optB88-vdW predicts that the ZrSiC₂ (11-20) surface in R3m (9.9 Å thick film) has an E_vac − E_CBM of 2.82 eV.
DFT (PBEsol) predicts that RbAgB₂F₈ in Amm2 has a mean atomic volume of 15.9 Å^3/atom.
DFT (PBE) gives the (110) surface of Mg4ZnO5 in I4/m (9.4 Å film) an E_vac − E_CBM of 2.39 eV.
vdW-DF-cx gives the Fe₅CoNi₂ (010) surface in Cmm2 (5.8 Å thick film) a magnetization M of 2.07 Bohr magnetons per atom.
DFT (PBEsol) gives the TiW₄ (100) surface in C2/m (19.2 Å thick film) an average nearest-neighbor distance of 2.647 angstrom, a slab thickness between the outermost nuclei of 17.57 angstrom and a minimum interatomic distance of 2.515 angstrom.
DFT (r2SCAN) gives the AlNbO₄ (100) surface in P2₁ (4.9 Å thick film) a surface energy γ of 1.11 J/m2.
DFT (PBE) predicts that ordered PdGe₀.₅Si₀.₅ in Pmn2₁ has a mean atomic volume of 16.0 Å^3/atom.
SevenNet-l3i5 (machine-learned potential) predicts that MnRuAs in P-62m has a formation energy of -0.23 eV atom⁻¹.
DFT (PBEsol) predicts that Ag substituting for Cd in CdSnP2 in R3m (1 in 7) has a N(E) within ~0.4 eV of E_F of 0.194 states/eV per atom.
SCAN predicts that HfZrTi₂O₈ in P2 (remark: doubtful: it includes the strain energy of another functional's geometry) has a formation energy referenced to the P2/c phases of ZrTiO₄ and HfTiO₄ of -0.065 meV atom⁻¹.
DFT (PBEsol) predicts that the LaRu₂Si₂ (100) surface in I4/mmm (6.3 Å thick film) has a N(E) within ~0.2 eV of E_F of 0.672 states/eV per atom.
PW91 gives Al substituting for Ge in Ge3N4 in I-43d (1 in 12) (remark: doubtful: it includes the strain energy of another functional's geometry) a substitution energy E_sub of -1.65 eV.
DFT (PBE) gives Pt₂Pd₄GeSi₂ in Amm2 a cell length a of 3.635 angstrom, a b of 11.01 angstrom and a lattice parameter c of 6.761 angstrom.
PBE+D3(BJ) gives Hf₃SSe₅ in Cm a cell length a of 13.69 angstrom, a b of 3.703 angstrom and a lattice parameter c of 8.805 angstrom.
HSE06@PBE predicts that a 2D form of Sn₃S₂Se₄ in R3 (thickness of 2 layers) (remark: doubtful) has an E_vac − E_CBM of 5.23 eV.
WC predicts that B2 LuAu has a calculated E_g of 0.00 eV. Experimentally, LuAu (Pm-3m) has a band gap of 0 eV (CsCl type, a metal, no gap).
r2SCAN+D3(BJ) predicts that a 2D form of BiTeCl in P6₃mc (thickness of 3 layers) (remark: doubtful) has an E_vac − E_CBM of 6.65 eV.
HSE06@PBE gives the Li₄NH (001) surface in I4₁/a (12.3 Å thick film) a calculated lowest direct band-gap energy E_dir of 2.123 eV.
DFT (PBE) gives Te substituting for Sb (next to 1 Al and 3 B) in AlBSb2 in P3m1 (1 in 18) a N(E) within ~0.4 eV of E_F of 0.150 states/eV per atom.
PBE+D3(BJ) gives Sb2Te3 in R-3m a cell length a of 4.277 angstrom, a lattice parameter c of 29.75 angstrom, a mass density of 6.620 g/cm3, an average nearest-neighbor distance of 3.036 angstrom and an average spacing between adjacent layers of 9.918 angstrom. In the lab, it shows a = 4.24 Å (hexagonal) and a density of 6.5 g/cm³ (rhombohedral).
DFT (PBEsol) predicts that Ti2CSi in Imm2 has a mean atomic volume of 12.0 Å^3/atom.
HSE06@PBE predicts that a neutral Ge-on-Si antisite (4-fold site) in Ge3Si3N8 in R-3m (28-atom cell) has a calculated widest band gap in the vicinity of the Fermi level of 3.156 eV and a calculated E_gap (HOMO-LUMO) of 3.156 eV.
DFT (PBE) gives the h-TiAl₂ (100) surface (9.8 Å thick film) a WF of 4.19 eV.
DFT (PBE) gives Cs2BiSbO4 in C2 a cell length a of 8.377 angstrom, a b of 9.956 angstrom, a lattice parameter c of 5.891 angstrom and a β angle of the conventional unit cell of 123.2 degrees.
PET-OMAD-S (machine-learned potential) predicts that W₂MoGe₂Si₄ in Fmm2 has a Hill shear modulus of 154.6 GPa, a VRH-averaged elastic modulus E of 369.4 GPa, a Voigt-Reuss-Hill Poisson ratio ν_VRH of 0.195, a longitudinal sound velocity v_l (polycrystalline) of 6.518 km s⁻¹, a transverse elastic wave velocity in the polycrystal of 4.013 km s⁻¹ and a Θ_D (elastic) of 548.8 K.
DFT (PBEsol) gives BaSiGe in I4₁md a mean atomic volume of 26.1 Å^3/atom.
DFT (PBEsol) predicts that the Ta₃CN₂ (010) surface in Amm2 (9.2 Å thick film) has an average nearest-neighbor distance of 2.042 angstrom, a slab thickness between the outermost nuclei of 8.165 angstrom and a minimum interatomic distance of 1.972 angstrom.
DFT (r2SCAN) predicts that BeSiP₂ in R3m has a calculated widest band gap in the vicinity of the Fermi level of 0.458 eV and a calculated E_gap (HOMO-LUMO) of 0.458 eV.
DFT (PBE) predicts that the (11-20) surface of CuPt-ordered Ga2AsSb in R3m (8.3 Å film) (remark: doubtful: it includes the strain energy of another functional's geometry) has a surface energy γ of 0.44 J/m2.
DFT (LDA) predicts that GaAl₂N₃ in P3m1 has a calculated widest band gap in the vicinity of the Fermi level of 3.023 eV and a calculated E_gap (HOMO-LUMO) of 3.023 eV. In experiments on GaAl2N3 (alloy, P63mc), the band gap is 4.87 eV (film, optical transmittance and reflectance).
DFT (PBE) predicts that the Bi_Se defect in hexagonal FeSe (1 in every 16 substituted) has a cell length a of 3.850 angstrom, a lattice parameter c of 5.067 angstrom, a doped-site bond distance d_avg, averaged over the 6 nearest neighbours of 2.759 angstrom and a lattice volume change on a per-atom basis of 2.312 %.
PBE+D3(BJ) predicts that VAsO₅ in P-1 has a mean atomic volume of 14.9 Å^3/atom. When VAsO5 (P21/c) is measured, the volume is 11.92 Å³/atom (298 K, diffraction).